Computed values

PBEsol+D3(BJ) gives hexagonal Na3P (P63/mmc) (+2% biaxial strain in the (0001) plane) a volume of 22.3 Å3/atom. Experimentally, unstrained Na3P (P63/mmc) has a volume of 23.32 Å³/atom (165 K, diffraction).
GGA-PBE predicts that Y2LuB6 (R-3m) has a bulk modulus of 169 GPa.
GGA-PBE predicts that trigonal ordered Ga0.5Al0.5N (No. 156) has a theoretical Eg (direct) of 2.878 eV.
WC gives cubic perovskite HgCsF3 (No. 221) (under 10 GPa pressure) (remark: doubtful) a hole conductivity effective mass (directional harmonic mean) of 0.856 m₀.
PET-MAD-S 1.6 (machine-learned potential) predicts that tetragonal AlIr2W (No. 123) has a formation energy of -0.64 eV/atom.
DFT-LDA predicts that B2 LaMg (uniaxial [001] strain of +2%, laterally clamped) has an average DOS within approximately ±0.2 eV of the Fermi level of 0.968 states/eV per atom, an average Fermi velocity of 3.857 10⁵ m/s, a strain energy per atom of 1.777 meV/atom and a uniaxial normal stress (compression negative) of 0.973 GPa.
GGA-PBEsol gives L12 Ir3Zr a bulk modulus of 300 GPa.
PET-OMAD-S (machine-learned potential) gives monoclinic Ga2AlCu3O6 (No. 12) a bulk modulus of 168 GPa.
HSE predicts that zinc-blende BP (F-43m) has a theoretical Eg (direct) of 4.389 eV. When BP (F-43m) is measured, the smallest direct gap is 4.25 eV (film, photo- and electroreflectance).
GW (G0W0@PBE) predicts that zinc-blende BeS (F-43m) (at 6 GPa) has a theoretical Eg (direct) of 7.278 eV.
revPBE predicts that TiBr2 (Fm-3m) has a magnetic moment of 0.67 μ_B/atom.
MACE-MPA-0 (machine-learned potential) predicts that cubic NiMo3 (No. 221) has a bulk modulus of 254 GPa.
PBE0@PBE predicts that cubic CdF2 (under 9 GPa pressure) has a theoretical Eg (direct) of 6.608 eV. In experiments on CdF2 (Fm-3m) at ambient pressure, the smallest direct gap is 8.7 eV.
GGA-PBEsol gives tetragonal AuHf2 (No. 139) (biaxially strained by +2.4% in the (001) plane, cell otherwise fixed) a basal-plane ρe-ph at 300 K of 36.63 μΩ cm, a phonon contribution to the c-axis resistivity at 300 K of 42.31 μΩ cm, an electron-phonon mass enhancement parameter λ of 0.416 and an electron MFP at 300 K of 6.727 nm.
GFN1-xTB (tight binding) gives hexagonal SiC (No. 187) (-0.5% isotropic strain within the (0001) plane) (remark: doubtful: it relaxed to a cell whose proportions differ from the given one's by over 8%) a volume of 15.9 Å3/atom. When unstrained SiC (R3m) is measured, the volume is 10.36 Å³/atom (diffraction).
GGA-PBEsol predicts that B2 CsCl (under 4.5 GPa pressure) has an εs of 6.1. As measured, CsCl (Pm-3m) at ambient pressure has a static permittivity of 7.2.